DFT results

- Be2Zn3Al5As5Te5 (P-4): r2SCAN volume per atom 24.4 Å³ per atom
- Ti4Cd3ZnB7 (P-3m1): r2SCAN volume per atom 11.9 Å³ per atom
- CuAlS2 (Pna2_1): r²SCAN+rVV10 volume per atom 18.2 Å³ per atom; vs experiment: CuAlS2 (I-42d): volume = 18.57 Å³/atom (diffraction)
- CsRh3PtGe3 (Cmme): r2SCAN volume per atom 21.4 Å³ per atom
- orthorhombic Bi2Se3 (Pnma): r²SCAN+rVV10 volume per atom 30.1 Å³ per atom; vs experiment: volume = 28.11 Å³/atom (diffraction)
- Ta6Au2C3 (R-3m): r2SCAN volume per atom 14.5 Å³ per atom
- Ti3GeO8 (P-4m2): r²SCAN+U volume per atom 11.2 Å³ per atom
- La2Ga2Te (R-3m): r²SCAN+rVV10 volume per atom 27.7 Å³ per atom
- Nb2Mo3O14 (Cm), ISPIN = 1: r²SCAN+rVV10 volume per atom 13.2 Å³ per atom
- Zr4As5 (P-3m1): r2SCAN volume per atom 21.8 Å³ per atom
- Tm2GeO5 (Pnma): r2SCAN volume per atom 12.5 Å³ per atom
- La2Pd5Si2 (P4/mmm): r2SCAN volume per atom 18.5 Å³ per atom
- Ca36IrN11Te18 (P321): HSEsol volume per atom 24.6 Å³ per atom
- AlSi2C2N (P3m1): r2SCAN volume per atom 10.4 Å³ per atom
- TiTe (P6_3/mmc): r²SCAN+rVV10 volume per atom 22.7 Å³ per atom; vs experiment: volume = 20.34 Å³/atom (diffraction)
- Cs4Cd6S9 (P1): r2SCAN volume per atom 30.1 Å³ per atom